DFT results

* cesium hexachlorostannate(IV) [P-3m1], neutral point defect Cs(i), simulation box of 27 atoms: PBEsol (remark: doubtful: the moment doesn't fit the electron count, so bands are partly filled on this k-mesh) calculated largest energy gap near the Fermi level 2.492 eV, calculated highest occupied to lowest unoccupied eigenvalue gap 0.000 eV [lab value: undoped Cs2SnCl6 (Fm-3m): optical gap 4.89 eV (powder, diffuse reflectance)]
* Rh6Ir2Ca3Sr [R3m]: PBEsol cell volume per atom 17.7 Å^3/atom
* SrBaSi(110) surface [F-43m], film thickness 10.9 Å: PBEsol E_vac − E_VBM 2.63 eV
* Ca3Mg2Au3 [P-31m], neutral Ca-on-Au antisite, 48-atom cell: HISS DOS near E_F (about ±0.4 eV) 0.432 states/eV per atom
* cadmium orthostannate [C2/m]: mBEEF (remark: doubtful: it includes the strain energy of another functional's geometry) formation energy per atom -1.44 eV/atom
* InAl2N3 [Cc], (010) surface, 9.7 Å film: r2SCAN calculated direct band gap 1.935 eV
* AlB2-type CrB2 [P6/mmm], Sn substituting for Cr, 25% Sn: LDA (remark: doubtful: the cells may be in different spin or electronic states, so their differences needn't come from the stated change) DOS near E_F (about ±0.4 eV) 0.601 states/eV per atom, spin polarization ratio near the Fermi energy 13.25 %, total spin moment m_s of the cell 2.479 μ_B, maximum site-projected spin moment 1.246 μ_B
* InWTi2 [P4/mmm]: HSE12 DOS near E_F (about ±0.4 eV) 0.392 states/eV per atom
* TiNb2Ru3 [P-3m1], (10-10) surface, 11.4 Å film: SevenNet-0 (machine-learned potential) surface energy 1.71 J/m^2
* IrLaGeN(100) surface [P4/nmm], film thickness 10.1 Å: PBEsol DOS near E_F (about ±0.2 eV) 0.370 states/eV per atom
* PtTe [R-3m], Sn substituting for Pt, 1 in 14: PET-OMAD-S (machine-learned potential) (remark: doubtful: it includes the strain energy of another functional's geometry) ΔE_sub 0.21 eV
* ScPd7Ge2 [I4/mmm], (100) surface, 6.0 Å film: SevenNet-l3i5 (machine-learned potential) surface energy 1.16 J/m^2
* CsHBr2 [I4/mcm]: SCAN formation energy per atom -1.28 eV/atom
* Mo3Ag [Cmmm]: TASK DOS near E_F (about ±0.2 eV) 0.598 states/eV per atom, average electron speed at the Fermi level 6.397 10⁵ m/s
* Ga2BN2P [Imm2], (100) surface, 6.4 Å film: r2SCAN E_vac − E_VBM 5.57 eV
* cesium dibromoiodate(I) [R-3m], (11-20) surface plane, film thickness 9.6 Å: vdW-DF3-opt1 calculated band gap 1.54 eV
* Sn2PtLa [P2_1/m], point defect Zr(La) (15-fold site), substitution level 1/8: AM05 DOS near E_F (about ±0.4 eV) 0.390 states/eV per atom
* moganite (SiO2) [C2/c], Li substituting for Si (site 2 of 2), 1 in 18: PBEsol total spin moment m_s of the cell 3 μ_B, maximum site-projected spin moment 0.606 μ_B
* GaPtV6 [Pm-3], point defect Sn(Ga), substitution level 1/4: r2SCAN lattice parameter along the a axis 4.791 Å, mean distance between the dopant and its 12 nearest neighbours 2.754 Å, ΔV/V (per-atom volumes) 1.426 %
* SnZnRhIr, film with its surfaces parallel to the (110) planes, t ≈ 9 Å, outermost Ir atoms replaced with Co: PBEsol mean NN distance 2.587 Å, thickness d from the bottommost to the topmost atom 6.897 Å, nearest-neighbour distance from a substitution site to the rest of the slab 2.491 Å
* Zn2SnGeAs4 [I-4]: HSE06 cell volume per atom 24.1 Å^3/atom
* GaMn3 [Pm-3m]: PBEsol+DMFT maximum long-time d-shell magnetic moment in the paramagnetic phase 1.858 μ_B, maximum equal-time d-shell moment 2.603 μ_B
* Heusler AlRu2Nb, point defect Ag(Nb), substitution level 1/8: HSE06 DOS near E_F (about ±0.4 eV) 0.225 states/eV per atom
* FeTi3 [Cmcm], neutral point defect Va(Ti) (15-fold site), Fe-rich limit, 24-atom supercell: PBEsol energy of formation 2.55 eV